DFT results

At the r2SCAN+D4 level, Mo2BC (Cmcm) shows an elastic constant C33 of 599 GPa, an elastic constant C44 of 183 GPa and an elastic constant C66 of 188 GPa.
At the rev-vdW-DF2 level, rock salt MgO shows an elastic constant C33 of 287 GPa, an elastic constant C44 of 146 GPa and an elastic constant C66 of 146 GPa. In experiments on it, the C44 is 148 GPa (periclase, single crystal, 298 K).
According to r2SCAN0, pyrite FeS2 has an elastic constant C33 of 341 GPa, an elastic constant C44 of 119 GPa and an elastic constant C66 of 119 GPa. In experiments on FeS2 (Pa-3), the C44 is 105.4 GPa (pyrite, single crystal, approximate, bending and torsion).
According to revPBE+D3, zinc-blende CdSe (F-43m) has an elastic constant C33 of 59.3 GPa, an elastic constant C44 of 18.9 GPa and an elastic constant C66 of 18.9 GPa.
At the rVV10 level, KF (Fm-3m) shows an elastic constant C33 of 82.1 GPa, an elastic constant C44 of 12.6 GPa and an elastic constant C66 of 12.6 GPa. Experimentally, it has a C44 of 12.8 GPa (rock salt, single crystal).
At the MS2 level, rock salt SrSe (Fm-3m, no. 225) shows an elastic constant C33 of 107 GPa, an elastic constant C44 of 22.6 GPa and an elastic constant C66 of 22.6 GPa.
According to AM05, rhodochrosite (MnCO3) (R-3c) has an elastic constant C33 of 118 GPa, an elastic constant C44 of 37.7 GPa and an elastic constant C66 of 57.3 GPa. Experiment gives it a C33 of 133 GPa (Brillouin scattering), a C44 of 44.5 GPa (Brillouin scattering) and a C66 of 66 GPa (Brillouin scattering).
At the PBE+D3 level, NaCl-type NaI shows an elastic constant C33 of 42.0 GPa, an elastic constant C44 of 7.5 GPa and an elastic constant C66 of 7.5 GPa. When it is measured, the C44 is 7.36 GPa (cubic, single crystal, 298 K).
At the DFT (r2SCAN) level, Be4Si2O7(OH)2 (Cmc21) shows an elastic constant C33 of 240 GPa, an elastic constant C44 of 95.8 GPa and an elastic constant C66 of 64.8 GPa.
According to revPBE, B2 YMg has an elastic constant C33 of 52.1 GPa, an elastic constant C44 of 37.6 GPa and an elastic constant C66 of 37.6 GPa. Experimentally, it has a C44 of 39 GPa.
According to vdW-DF3-opt2, C54 TiSi2 has an elastic constant C33 of 402 GPa, an elastic constant C44 of 72.5 GPa and an elastic constant C66 of 116 GPa.
At the hybrid DFT (HSE06) level, B2 CsBr shows an elastic constant C33 of 28.4 GPa, an elastic constant C44 of 5.5 GPa and an elastic constant C66 of 5.5 GPa. In experiments on it, the C44 is 7.49 GPa (cubic, single crystal, 298 K).
At the PBE0 level, szomolnokite (FeSO4·H2O) (C2/c) shows an elastic constant C33 of 65.4 GPa, an elastic constant C44 of 24.6 GPa and an elastic constant C66 of 31.5 GPa.
At the BEEF-vdW level, rutile TiO2 (P42/mnm) shows an elastic constant C33 of 461 GPa, an elastic constant C44 of 115 GPa and an elastic constant C66 of 209 GPa. As measured, it has a C33 of 484 GPa (single crystal, 300 K), a C44 of 123.9 GPa (rutile, single crystal) and a C66 of 194.8 GPa (rutile, single crystal, 298 K, adiabatic).
According to rev-vdW-DF2, Li2GeO3 (Cmc2_1, no. 36) has an elastic constant C33 of 131 GPa, an elastic constant C44 of 51.1 GPa and an elastic constant C66 of 36.3 GPa.
According to vdW-DF3-opt2, YB6 (yttrium boride) (Pm-3m, no. 221) has an elastic constant C33 of 468 GPa, an elastic constant C44 of 32.9 GPa and an elastic constant C66 of 32.9 GPa.
At the optB88-vdW level, diamond-cubic Ge (Fd-3m) shows an elastic constant C33 of 103 GPa, an elastic constant C44 of 55.6 GPa and an elastic constant C66 of 55.6 GPa. As measured, it has a C44 of 66.66 GPa (single crystal, 298 K).
At the HSEsol level, Ni2SiO4 (Fd-3m, no. 227) shows an elastic constant C33 of 398 GPa, an elastic constant C44 of 111 GPa and an elastic constant C66 of 111 GPa. Measurements on Ni2SiO4 (Fd-3m) find a C44 of 106 GPa (single crystal, 293 K, Brillouin spectroscopy).
According to r2SCAN+U, ferrosilite (FeSiO3) (Pbca, no. 61) has an elastic constant C33 of 139 GPa, an elastic constant C44 of 49.4 GPa and an elastic constant C66 of 62.3 GPa.
According to HSEsol, Re2C (P63/mmc) has an elastic constant C33 of 1103 GPa, an elastic constant C44 of 303 GPa and an elastic constant C66 of 296 GPa.
At the RPBE level, antiferroelectric orthorhombic PbHfO3 shows an elastic constant C33 of 214 GPa, an elastic constant C44 of 68.0 GPa and an elastic constant C66 of 67.2 GPa.
At the AM05 level, epsilon-FeSi (P2_13, no. 198) shows an elastic constant C33 of 436 GPa, an elastic constant C44 of 168 GPa and an elastic constant C66 of 168 GPa. When it is measured, the C44 is 125.2 GPa (single crystal, 300 K).
At the vdW-DF3-opt2 level, fcc Ir (Fm-3m) shows an elastic constant C33 of 610 GPa, an elastic constant C44 of 267 GPa and an elastic constant C66 of 267 GPa. When it is measured, the C44 is 256 GPa (single crystal, 300 K).
According to B3LYP, ReB4 (rhenium boride) (P6_3/mmc, no. 194) has an elastic constant C33 of 1025 GPa, an elastic constant C44 of 171 GPa and an elastic constant C66 of 239 GPa.